Simulation summary

With DFT-LDA, we obtain for NiO (P4/nmm) (remark: without LO-TO splitting) a highest zone-center phonon frequency of 648 cm⁻¹. As measured, NiO (R-3m) has a highest zone-centre phonon of 398.6 cm⁻¹ (295 K, infrared reflectivity).
Calculations on MnCoB2 (I-4m2, no. 119) with SevenNet-l3i5 (machine-learned potential) (remark: without LO-TO splitting) yield a highest zone-center phonon frequency of 613 cm⁻¹.